Simulation summary

1. Ga3AlO6 [P-1]: DD-r2SCANH with spin-orbit coupling calculated VBM–CBM gap 6.1 eV; vs measured: Al0.5Ga1.5O3 (alloy, monoclinic beta, C2/m): band gap = 5.15 eV (film, XPS energy loss onset)